ordered Al0.5InGa0.5O3 in R3 by GGA-PBE -> bulk modulus 163 GPa
Ge3SSeTe in P3m1 by GGA-PBEsol -> bulk modulus 49 GPa
ScZr3Al12 in P4mm by MACE-MPA-0 (machine-learned potential) -> bulk modulus 106 GPa
rutile NbO2 by DFT-LDA -> bulk modulus 269 GPa [experiment: NbO2 (distorted rutile (alpha), I41/a): bulk modulus 230 GPa (powder, equation of state from x-ray diffraction)]
SrFe2SnO6 in P4/mmm by MACE-MPA-0 (machine-learned potential) -> bulk modulus 164 GPa
ordered Mg0.5Zn0.5Se in P3m1 by GGA-PBE -> bulk modulus 50 GPa
SrCdSnH2 in P3m1 by r²SCAN -> bulk modulus 39 GPa
HfGeSiN4 in Pm by MACE-MPA-0 (machine-learned potential) -> bulk modulus 144 GPa